Calculated properties

When B2 TiRu is calculated with GGA-PBEsol, the volume is 14.2 Å³ per atom. In the lab, it shows a volume of 14.42 Å³/atom (diffraction).

We ran optB88-vdW on YScPt₂Ga₁₀ (Pmmm) and found that its volume is 18.7 Å³ per atom.